Computed values

We ran HSE06 on anticotunnite Li2O (+1% strain along [010], no Poisson relaxation) and found that its calculated energy band gap is 7.38 eV. As measured, unstrained Li2O (Fm-3m) has a band gap of 8.0 eV.
When monoclinic MnRuBi4 (space group P2/m) is calculated with HSE06 (remark: not the ground state), the calculated energy band gap is 0.00 eV.
When K2HSeI (space group P21/m) is calculated with r2SCAN+D3(BJ)-ATM, the calculated energy band gap is 3.73 eV.
We ran LDA on trigonal VSnS2Se2 (space group P-3m1) and found that its calculated energy band gap is 0.00 eV.
When monoclinic NiGa2S4 (space group C2/m) is calculated with HSE06, the calculated energy band gap is 1.80 eV. Experiment gives NiGa2S4 (trigonal layered, P-3m1) an optical gap of 1.5 eV (single crystal, reflectance with Kramers-Kronig analysis).
We ran mBJ on Sn4SSeTe2 (space group R3m) (+2.4% biaxial strain in the (11-20) plane) (remark: doubtful: the cells may differ in a second way, such as a distortion that only some of them made, so their differences needn't come from the stated change) and found that its calculated energy band gap is 0.34 eV.
When monoclinic BeZnTe2 (space group Cm) is calculated with WC, the calculated energy band gap is 1.87 eV.
When hexagonal AgGeSb (space group P63mc) (same cell size and shape as NaGeSb) is calculated with HISS, the calculated energy band gap is 0.00 eV.
We ran r2SCAN+rVV10 on trigonal Sn2PtS3Se3 (space group P3m1) and found that its calculated energy band gap is 0.47 eV.
We ran GLLB-SC on trigonal Sr2CN2F2 (space group P-3m1) (-0.5% uniaxial strain parallel to [1-100]) and found that its calculated energy band gap is 7.34 eV.
When rhombohedral Pb3Si5 (space group R3m) is calculated with HISS+SOC, the calculated energy band gap is 0.00 eV.
We ran HISS on Mg2Sc2Pd (space group I4/mmm) and found that its calculated energy band gap is 0.00 eV.
When monoclinic Ag2SnPbBr6 (space group Cm) (+1% isotropic strain within the (001) plane) is calculated with HSE06, the calculated energy band gap is 3.58 eV.
We ran r2SCAN+rVV10 on tetragonal LaMn2Ga2 (space group I4/mmm) (remark: not the ground state) and found that its calculated energy band gap is 0.00 eV.
When rhombohedral LiH (space group R3m) is calculated with TPSSh, the calculated energy band gap is 4.29 eV.
We ran rev-vdW-DF2 on CdPtSn2O6 (space group Cmmm) (at 6 GPa) and found that its calculated energy band gap is 0.00 eV.
When orthorhombic Hf3NbNi2 (space group Fmm2) is calculated with r2SCAN+rVV10, the calculated energy band gap is 0.00 eV.
When cubic Cs3TeO4H (space group P-43m) is calculated with HSE06, the calculated energy band gap is 2.01 eV.
When YZnNiSn2 (space group I-4m2) is calculated with HSE06, the calculated energy band gap is 0.00 eV.
We ran r2SCAN on orthorhombic CsCdCuSe2 (space group Cmme) and found that its calculated energy band gap is 2.10 eV.
When tetragonal B3N2P (space group I-4m2) (-0.75% isotropic strain within the (110) plane) is calculated with r2SCAN, the calculated energy band gap is 1.55 eV.
We ran GW (G0W0 from HSE06) on tetragonal LiLa2CuO2S2 (space group P-4m2) (+0.8% isotropic strain within the (100) plane) and found that its calculated energy band gap is 3.49 eV.
When trigonal HgBeZnTe3 (space group P3m1) is calculated with LDA (VWN), the calculated energy band gap is 0.41 eV.
When tetragonal La3FeIn (space group P4mm) is calculated with HSE06, the calculated energy band gap is 0.00 eV.